Calculations on CuSe [Fm-3m] with SCAN yield a DOS near E$_{F}$ (about ±0.2 eV) of 0.506 states/eV per atom and an average v$_{F}$ of 8.413 10⁵ m/s. Calculations on tetragonal H$_{4}$ScNF$_{4}$ [I4/mcm] (at 4 GPa) with LDA (remark: doubtful) yield a harmonic mean of the directional hole effective masses of 1.422 m0. Calculations on orthorhombic IF$_{3}$ [Cmc2$_{1}$] (+4.5% shear strain between [001] and [010]) with rev-vdW-DF2 yield a harmonic mean of the directional hole effective masses of 1.447 m0, an energy difference ΔE with respect to the unstrained lattice of 0.980 meV atom⁻¹ and a τ$_{shear}$ of 0.387 GPa. Experimentally, NbN (Fm-3m) has a volume of 10.52 Å³/atom (diffraction). With PBE, we obtain for hexagonal niobium nitride NbN [P6$_{3}$mc] a volume of 13.2 Å³ per atom. Calculations on tetragonal sodium manganese antimonide NaMnSb [P4/nmm] with PBE (remark: not the ground state) yield a magnetic moment per atom of 1.32 μB/atom. With HSE06, we obtain for KLaSn2O6 [P4/mmm] a computed minimum direct band gap of 3.746 eV. Calculations on trigonal ruthenium cobalt nickel silicide RuCoNiSi$_{6}$ [P3m1] (+1.5% biaxial strain in the (0001) plane) with PBE yield a volume of 14.0 Å³ per atom. Calculations on tetragonal RuNiCo$_{2}$ intermetallic [P4/mmm] with PBEsol yield a lowest optical-branch frequency at the BZ center (negative for an imaginary mode) of 171.1 cm⁻¹. With MACE-MPA-0 (machine-learned potential), we obtain for rhombohedral CoCu intermetallic [R$\bar{3}$m] (-0.75% uniaxial strain along [11-20]) a volume of 11.4 Å³ per atom. As measured, GaSe (P63/mmc) has a smallest direct gap of 1.97 eV (powder, diffuse reflectance). With PBE0@PBE, we obtain for β-GaSe a computed minimum direct band gap of 2.256 eV. With PET-OMat-S (machine-learned potential), we obtain for NbWAl10 [R-3] (+2% uniaxial strain along [0001]) a volume of 16.0 Å³ per atom. With r2SCAN, we obtain for orthorhombic HfPd intermetallic [Cmcm] (on the lattice of HfAl) (remark: without LO-TO splitting) a highest optical phonon frequency at Γ of 178 cm⁻¹. Calculations on tetragonal yttrium scandium indium nitride YSc$_{2}$InN$_{4}$ [I4/mmm] with revPBE yield a formation enthalpy of -1.09 eV atom⁻¹. Calculations on Sr2Hg4CdIn [R-3m] (+1.6% uniaxial strain along [1-100], other dimensions held) with PBEsol yield a DOS near E$_{F}$ (about ±0.2 eV) of 0.447 states/eV per atom, an energy difference ΔE with respect to the unstrained lattice of 1.050 meV atom⁻¹ and a uniaxial stress (tension positive) of 0.895 GPa. Calculations on orthorhombic ordered Zr$_{0.75}$Hf$_{0.25}$O$_{2}$ [Pmm2] with r2SCAN yield a distance from oxygen to the furthest atom in its first coordination sphere of 2.619 Å. Experiment gives InN (P63mc) a nanoindentation hardness of 8.8 GPa (295 K, nanoindentation on the basal faces) and a Debye temperature of 660 K (calorimetric, fit over narrow temperature range, heat capacity Debye fit). Experiment gives InN (P63mc) a C44 of 55 GPa (film, grazing-incidence inelastic x-ray scattering). Calculations on wurtzite InN [P63mc] with PBEsol+D3 (remark: doubtful) yield an elastic tensor component C$_{44}$ of 45.79 GPa, a ν$_{VRH}$ of 0.337, a Vickers hardness H$_{V}$ from an empirical formula of 7.820 GPa, a longitudinal acoustic velocity (polycrystalline average) of 5.476 km s⁻¹, a polycrystalline shear wave velocity of 2.714 km s⁻¹ and a Θ$_{D}$ (elastic) of 366.0 K. With rev-vdW-DF2, we obtain for tetragonal Cd$_{3}$F$_{2}$Br$_{4}$ [I4/mmm] (remark: doubtful: it includes the strain energy of another functional's geometry) a formation enthalpy of -1.29 eV atom⁻¹. In the lab, unstrained SrTiO3 (Pm-3m) shows a volume of 11.91 Å³/atom (diffraction). With CHGNet 0.3.0 (machine-learned potential), we obtain for SrTiO3 [Imma] (-0.5% uniaxial strain along [100]) a volume of 12.2 Å³ per atom. As measured, unstrained TiBaO3 (tetragonal, P4mm) has a smallest direct gap of 3.05 eV (single crystal, 298 K, from k^2 extrapolation, optical absorption edge). With PBE, we obtain for rhombohedral TiBaO$_{3}$ (+1% uniaxial strain along [0001]) a computed minimum direct band gap of 3.133 eV. Experiment gives unstrained AgCl (rock-salt, Fm-3m) a band gap of 3.2 eV (300 K, indirect). With PBE0@PBE, we obtain for rocksalt AgCl [Fm$\bar{3}$m] (+3% uniaxial strain along [001], other dimensions held) a computed VBM–CBM gap of 3.04 eV. Calculations on K2PtH4 [I4/mmm] (-0.8% uniaxial strain along [100]) with PBEsol (remark: without LO-TO splitting) yield a highest optical phonon frequency at Γ of 2060 cm⁻¹. With r2SCAN, we obtain for TlAlF4 [P4/mmm] (+3% uniaxial strain along [001]) a computed VBM–CBM gap of 4.66 eV. As measured, BaCu2Se2 (Pnma) has a band gap of 1.63 eV (diffuse reflectance). Calculations on tetragonal barium copper selenide BaCu$_{2}$Se$_{2}$ [I4/mmm] with PBE+D3(BJ) yield a computed VBM–CBM gap of 0.46 eV. With HSE06, we obtain for Ga3ScAl2N6 [P31m] a computed VBM–CBM gap of 4.10 eV.